* MnPtZn2 (Fm-3m): r2SCAN meta-GGA Mn magnetic moment 3.91 Bohr magnetons, Pt magnetic moment 0.10 Bohr magnetons, Zn magnetic moment -0.04 Bohr magnetons
* hexagonal SrCoGa3 (P6_3/mmc, #194): r2SCAN meta-GGA Co magnetic moment 0.09 Bohr magnetons
* alpha-Fe: r2SCAN meta-GGA Fe magnetic moment 2.81 Bohr magnetons [measured: ordered moment = 2.2 μB (for Fe, neutron scattering)]
* monoclinic K2ReS4 (P2_1/m, #11): r2SCAN+rVV10 Re magnetic moment 0.45 Bohr magnetons
* monoclinic V6CoIr5 (C2/m, #12): r2SCAN meta-GGA Co magnetic moment 1.28 Bohr magnetons
* tetragonal ScZrZnAl (P4mm, #99): r2SCAN meta-GGA Sc magnetic moment 0.07 Bohr magnetons
* cubic V6NiGa (Pm-3, #200): r2SCAN meta-GGA V magnetic moment 0.32 Bohr magnetons, Ni magnetic moment 0.30 Bohr magnetons
* orthorhombic ZrMnAl2 (Cmcm, #63): r2SCAN meta-GGA Zr magnetic moment -0.25 Bohr magnetons, Mn magnetic moment 3.26 Bohr magnetons
* KPuCl5 (C2/c): r2SCAN+U Pu magnetic moment 3.83 Bohr magnetons
* tetragonal Pd4PtAu3 (I4/mmm, #139): r2SCAN meta-GGA Pd magnetic moment 0.20 Bohr magnetons, Pt magnetic moment 0.36 Bohr magnetons
* Cu2CoMn3(PO4)6 (P1): r2SCAN+U Co magnetic moment 3.04 Bohr magnetons
* monoclinic Tl3PuF7 (Cm, #8): r2SCAN meta-GGA Pu magnetic moment 3.50 Bohr magnetons